HSE06 predicts that a sheet of molybdenum sulfide MoS$_2$ (+1% biaxial strain in its plane) has a theoretical band gap of 2.17 eV.
SevenNet-l3i5 (machine-learned potential) predicts that cubic Ge$_3$P$_4$ (I$\bar{4}$3d, cubic) has a cell volume per atom of 19.7 Å^3/atom.
rSCAN gives a sheet of SnSb$_2$S$_2$Te$_2$ (+1% biaxial strain in its plane) (remark: doubtful: the k-points may have missed a band edge, or a crossing of bands) a theoretical band gap of 0.45 eV.
PBEsol gives Ni2InSb (Fm-3m) (at 2 GPa) a cell volume per atom of 15.4 Å^3/atom.
PBE predicts that trigonal indium gallium nitride InGa$_3$N$_4$ (P3m1, trigonal) (-2.4% uniaxial strain along [0001]) has a cell volume per atom of 12.6 Å^3/atom.
GW (G₀W₀@PBE) gives zinc blende SnC (F$\bar{4}$3m, cubic) a theoretical band gap of 1.25 eV.
PBE gives WZ InP a cell volume per atom of 26.3 Å^3/atom. Experimentally, InP (F-43m) has a volume of 25.41 Å³/atom (diffraction).
PBE+rVV10L predicts that CdHgTe2 (R3m) has a theoretical band gap of 0.00 eV.
HSE06@PBE gives rhombohedral gallium aluminum oxide Ga$_3$AlO$_6$ (R3, rhombohedral) a theoretical smallest valence-to-conduction band gap at the same k-point of 4.809 eV. As measured, Al0.5Ga1.5O3 (alloy, monoclinic beta, C2/m) has a band gap of 5.15 eV (film, XPS energy loss onset).
PBE predicts that orthorhombic strontium calcium titanium oxide SrCaTi$_2$O$_6$ (Cmcm, orthorhombic) (+1% biaxial strain in the (001) plane) has a maximum first-shell bond length around oxygen of 2.004 Å and a strain perpendicular to the (001) plane of -0.708 %.
HSE06 gives a sheet of LiS4Br a WF of 5.80 eV.
HSE06 gives zinc blende CdS a theoretical band gap of 1.84 eV. Measurements on CdS (F-43m) find a band gap of 2.4 eV (sphalerite).